BaSrBi₂Sb₂ (space group Cm, no. 8)
functional: PET-OMAD-S (machine-learned potential)
remark: without LO-TO splitting
ω_max(Γ): 122 cm⁻¹

Ge₃Si (space group P2/m, no. 10)
functional: GFN1-xTB (tight binding)
remark: without LO-TO splitting
ω_max(Γ): 384 cm⁻¹

CrSBr (space group Pmmn, no. 59), P = 6 GPa
functional: rev-vdW-DF2
remark: without LO-TO splitting
ω_max(Γ): 379 cm⁻¹
experiment: CrSBr (orthorhombic layered, Pmmn) at ambient pressure: highest zone-centre phonon 367.5 cm⁻¹ (single crystal, Raman scattering)

NaCl-type AgCl, (111) plane strained biaxially by +2.4%
functional: PBE+D3(BJ)
remark: without LO-TO splitting
ω_max(Γ): 120 cm⁻¹
experiment: unstrained AgCl (Fm-3m): highest zone-centre phonon 105 cm⁻¹ (290 K, far-infrared reflection)

WMo₂ (space group Fmmm, no. 69)
functional: DFT-PBE
remark: without LO-TO splitting
ω_max(Γ): 232 cm⁻¹

Si9C (space group Cm)
functional: PET-OMAD-S (machine-learned potential)
remark: without LO-TO splitting
ω_max(Γ): 715 cm⁻¹

InAlAs₂ (space group Pmn2₁, no. 31), keeping the GaAlAs₂ lattice
functional: DFT-PBE
remark: without LO-TO splitting
ω_max(Γ): 391 cm⁻¹

TaNiAl2 (space group I4/mmm)
functional: MACE-MPA-0 (machine-learned potential)
remark: doubtful: it relaxed to a cell whose proportions differ from the given one's by over 8%; without LO-TO splitting
ω_max(Γ): 296 cm⁻¹

ZrSiC₂ (space group P6₃mc, no. 186)
functional: DFT-PBE
remark: without LO-TO splitting
ω_max(Γ): 784 cm⁻¹

Mn2FeNi9 (space group Cmmm)
functional: MEAM (force field)
remark: without LO-TO splitting
ω_max(Γ): 311 cm⁻¹

wurtzite AlN (space group P6₃mc, no. 186)
functional: PBE+D3
remark: without LO-TO splitting
ω_max(Γ): 721 cm⁻¹
experiment: AlN (F-43m): highest zone-centre phonon 646 cm⁻¹ (film, infrared spectroscopic ellipsometry)

Ge₃Si₅ (space group Amm2, no. 38), -0.8% uniaxial strain parallel to [010]
functional: DFT-r2SCAN
remark: without LO-TO splitting
ω_max(Γ): 485 cm⁻¹

WSiC₂ (space group P3m1, no. 156)
functional: MACE-MPA-0 (machine-learned potential)
remark: without LO-TO splitting
ω_max(Γ): 732 cm⁻¹

Ca₂ZrPbO₆ (space group P4/mmm, no. 123)
functional: PET-OMat-S (machine-learned potential)
remark: without LO-TO splitting
ω_max(Γ): 776 cm⁻¹

zinc-blende GaP (space group F-43m, no. 216)
functional: DFT-PBE
remark: without LO-TO splitting
ω_max(Γ): 343 cm⁻¹
experiment: highest zone-centre phonon 367 cm⁻¹ (zinc blende, Raman spectroscopy)

Ga₂CO (space group P-6m2, no. 187)
functional: SevenNet-l3i5 (machine-learned potential)
remark: without LO-TO splitting
ω_max(Γ): 512 cm⁻¹

TiSi (space group Cmmm, no. 65), (001)-plane biaxial strain: +3%, cell clamped out of plane
functional: DFT (LDA)
remark: without LO-TO splitting
ω_max(Γ): 341 cm⁻¹

TiGeO₄ (space group P2₁/c, no. 14), keeping the SnGeO₄ lattice
functional: DFT-PBE
remark: without LO-TO splitting
ω_max(Γ): 679 cm⁻¹

Al₂SeS (space group R3m, no. 160)
functional: PET-OMAD-S+D3(BJ) (machine-learned potential)
remark: without LO-TO splitting
ω_max(Γ): 480 cm⁻¹

CoCuAl₂ (space group P4/mmm, no. 123)
functional: DFT-PBEsol
remark: without LO-TO splitting
ω_max(Γ): 363 cm⁻¹

1T-TiSe₂ (space group P-3m1, no. 164), (0001) plane strained biaxially by +3%
functional: PBE+D3(BJ)
remark: without LO-TO splitting
ω_max(Γ): 291 cm⁻¹

SnGeBi4Se8 (space group C2/m)
functional: GFN1-xTB (tight binding)
remark: without LO-TO splitting
ω_max(Γ): 221 cm⁻¹

FeAuNi₂ (space group Pmma, no. 51)
functional: EAM (force field)
remark: without LO-TO splitting
ω_max(Γ): 253 cm⁻¹

TiO₂ (space group C222₁, no. 20)
functional: DFT-PBE
remark: without LO-TO splitting
ω_max(Γ): 981 cm⁻¹
experiment: TiO2 (rutile, P42/mnm): highest zone-centre phonon 826 cm⁻¹ (Raman-active B2g mode)

MnFe₄Co₅ (space group P2/m, no. 10)
functional: MEAM (force field)
remark: without LO-TO splitting
ω_max(Γ): 417 cm⁻¹

In₂AlAs₃ (space group Imm2, no. 44)
functional: DFT-PBEsol
remark: without LO-TO splitting
ω_max(Γ): 338 cm⁻¹

In₂AlGaP₃As (space group Pmm2, no. 25), P = 2 GPa
functional: DFT-r2SCAN
remark: without LO-TO splitting
ω_max(Γ): 410 cm⁻¹

InAl2Sb3 (space group I-4m2), on the lattice of GaAl2Sb3
functional: DFT-r2SCAN
remark: without LO-TO splitting
ω_max(Γ): 350 cm⁻¹

BO₂N, atomically thin sheet, in-plane uniaxial ε = +1%, ⊥ shortest lattice translation
functional: rev-vdW-DF2
remark: without LO-TO splitting
ω_max(Γ): 1284 cm⁻¹

rhombohedral AgBiSe₂ (space group R-3m, no. 166)
functional: DFT-PBEsol
remark: without LO-TO splitting
ω_max(Γ): 155 cm⁻¹

GeSi₃ (space group P-4m2, no. 115), (100) plane strained biaxially by -1%
functional: Tersoff (force field)
remark: without LO-TO splitting
ω_max(Γ): 532 cm⁻¹
experiment: Si0.75Ge0.25 (diamond-type random alloy, Fd-3m): highest zone-centre phonon 502 cm⁻¹ (film, 300 K, Raman scattering)

ZnSiPAs (space group P3m1, no. 156)
functional: PET-OMAD-S (machine-learned potential)
remark: without LO-TO splitting
ω_max(Γ): 510 cm⁻¹